| formula | space group | system | method | remark | result | measured |
|---|---|---|---|---|---|---|
| low cristobalite (silicon dioxide) | - | (001) in-plane biaxial strain of -1.2% | PET-MAD-S 1.6+D3(BJ) (machine-learned potential) | - | volume 13.3 Å³/atom | unstrained SiO2 (P41212): volume 14.27 Å³/atom (diffraction) |
| Mg2O3Zn | Pmmm | pressurized to 4.5 GPa | vdW-DF-C09 | - | theoretical band gap 2.56 eV | - |
| In4PAs2Sb | Cm | - | DFT (PBEsol) | - | volume 29.3 Å³/atom | - |
| ordered CsPbCl1.5Br1.5 | P-4m2 | (001) in-plane biaxial strain of +1% | DFT (PBEsol) | - | volume 38.6 Å³/atom | - |
| HfTi2 | C2/m | under uniaxial strain of +2.4% in the [001] direction | PET-OMat-S (machine-learned potential) | - | volume 19.3 Å³/atom | - |
| δ-titanium mononitride | - | - | DFT (PBEsol) | without LO-TO splitting | top optical phonon 534 cm-1 | - |
| hcp lanthanum | - | - | DFT (LDA) | - | volume 32.6 Å³/atom | La (Fm-3m): volume 37.30 Å³/atom (diffraction) |
| titanium orthosilicate | F-43m | - | DFT (r2SCAN) | - | mean electron mass 3.94 m_e | - |